{"formula": "Al2LaSb2", "sg": "P-3m1", "xc": "rSCAN", "calculated band gap [eV]": 0.00}
{"formula": "W", "case": "-3% biaxial strain in the (001) plane, other dimensions held", "expt.": "unstrained W (Im-3m): band gap = 0 eV (a metal, no gap)", "xc": "r2SCAN", "calculated band gap [eV]": 0.00}
{"formula": "wurtzite MgSe", "case": "at 6 GPa", "expt.": "MgSe (zinc blende, F-43m) at ambient pressure: band gap = 4.05 eV (300 K)", "xc": "HSE06@PBE", "calculated band gap [eV]": 4.00}
{"formula": "sinoite (N2OSi2)", "case": "+3% uniaxial strain along [010], other dimensions held", "xc": "PBE0@PBE", "calculated band gap [eV]": 7.08}